Simulation summary

Within r²SCAN, Ir3Ge7-type trimolybdenum heptaantimonide is found to have a density of states N(E) averaged over approximately E_F ± 0.4 eV of 0.816 states/eV per atom.
Within r²SCAN, V3BaO8 (P21/m, no. 11) is found to have a net spin moment of 0.08 μB per atom.
TiSSe (Imm2) was studied in PBE, where its density of states N(E) averaged over approximately E_F ± 0.4 eV equals 0.395 states/eV per atom.
Experimentally, GeBi2Te4 (R-3m) has a volume of 29.61 Å³/atom (diffraction). GeBi2Te4 (I-4m2, no. 119) was studied in PBEsol, where its mean atomic volume equals 32.2 A^3/atom.